Simulation summary

Task: estimate the r2SCAN result for HfSnGe$_2$O$_7$ [C2].
Answer: volume per atom 13.5 Å3/atom

Q: What does r2SCAN give for the scandium osmium boride ScOs$_3$B$_4$ [Cmcm]?
A: The volume per atom is 10.7 Å3/atom.
In experiments on it, the volume is 10.68 Å³/atom (diffraction).

Q: What does r2SCAN give for intermetallic NiAgIn$_2$ [Imm2]?
A: The volume per atom is 18.8 Å3/atom.

Task: estimate the r2SCAN+rVV10 result for the thallium holmium erbium selenide Tl$_2$HoErSe$_4$ [P2/m].
Answer: volume per atom 28.0 Å3/atom

Q: What does r2SCAN give for intermetallic SrY$_2$Ni$_4$Ga$_2$ [C2/m]?
A: The volume per atom is 18.6 Å3/atom.

Q: What does r2SCAN+rVV10 give for the cadmium selenide CdSe [I4/m]?
A: The volume per atom is 33.7 Å3/atom.
In experiments on CdSe (P63mc), the volume is 28.05 Å³/atom (diffraction).

Task: estimate the r2SCAN result for Cu2Cr3TaS8 [Pmma].
Answer: volume per atom 17.5 Å3/atom

Q: What does r2SCAN give for BiZr$_4$N$_2$S [P-6m2]?
A: The volume per atom is 16.6 Å3/atom.